Simulation summary

CaNi2Si [R-3m] | PET-OMat-S (machine-learned potential) | volume per atom: 17.0 Å³/atom; vs lab value: CaNi2Si (P63/mmc): volume 17.16 Å³/atom (diffraction)